- In3AlN4 [Pm], +2% [100] uniaxial strain: PBE0@PBE calculated band gap 1.85 eV
- Al2PSb [P4/mmm]: DFT (LDA) calculated band gap 0.00 eV
- Ge3Si7 [Cm], -0.8% [010] uniaxial strain: DFT-PBE calculated band gap 0.35 eV; vs lab value: Si0.7Ge0.3 (alloy, amorphous): optical gap = 1.5 eV (film, hydrogenated (a-SiGe:H), Tauc plot)
- Al2NP [P3m1], P = 5 GPa: DFT (LDA) calculated band gap 0.00 eV
- Sc3InN4 [I4/mmm]: DFT-PBE calculated band gap 0.67 eV
- MgZnO2 [Pm], +2% biaxial strain in the (010) plane: DFT-PBE calculated band gap 1.66 eV; vs lab value: Mg0.5Zn0.5O (alloy): band gap = 4.5 eV (film)
- wurtzite AlN [P63mc], -2% uniaxial strain along [0001]: PBE+D2 calculated band gap 4.11 eV; vs lab value: unstrained AlN (wurtzite, P63mc): band gap = 6.2 eV (298 K)
- ZrSiO4 [P2]: DFT-PBEsol calculated band gap 4.69 eV; vs lab value: ZrSiO4 (I41/amd): band gap = 7.1 eV (estimate from synchrotron-excited luminescence spectra)
- Cu3Au-type PtCu3: WC calculated band gap 0.00 eV; vs lab value: band gap = 0 eV (ordered L1_2, metallic, no gap)
- BiSbSe3, free-standing 2D crystal, biaxial strain ε_∥ = +2.4%: HSE03 calculated band gap 0.80 eV
- Mg4CdZnO6 [P2/m], P = 8 GPa: HSE06@PBE calculated band gap 4.37 eV
- KLaBi [I4/mmm], +4.5% shear deformation between [001] and [100]: DFT-PBE calculated band gap 0.00 eV
- VW3MoC4N [Cm], +2.25% [100] uniaxial strain: DFT (LDA) calculated band gap 0.00 eV
- silicon dioxide (SiO2) [Ima2]: GLLB-SC calculated band gap 10.33 eV; vs lab value: SiO2 (amorphous, fused silica): band gap = 9.0 eV (298 K)
- W2S3Se [Pmm2], +2% uniaxial strain along [001], other dimensions held: HSE06@PBE calculated band gap 1.27 eV
- Fe2PtNi [P4mm], +3% [001] uniaxial strain: DFT-PBEsol calculated band gap 0.00 eV
- Sr2ZrSnO6 [P4/mmm]: HSE06@PBE calculated band gap 4.40 eV
- Si3C5 [P-43m], -0.75% biaxial strain parallel to (001): PBE+D3 calculated band gap 1.36 eV
- Cu2NF [P-4m2], +2.4% [110] uniaxial strain: DFT (LDA) calculated band gap 0.00 eV
- Sn3S2Se4, free-standing 2D crystal, biaxial strain ε_∥ = +1.6%: DFT-HSE06 calculated band gap 1.63 eV
- kalsilite KAlSiO4 [P31c]: DFT-PBEsol calculated band gap 4.52 eV
- PbSrHf2O6 [I-42m]: revPBE calculated band gap 3.47 eV
- IrRhNiAl3 [P4mm]: DFT-r2SCAN calculated band gap 0.00 eV
- gallium antimonide (GaSb), P = 3 GPa: PBE0@PBE calculated band gap 1.74 eV; vs lab value: GaSb (F-43m) at ambient pressure: band gap = 0.73 eV (298 K)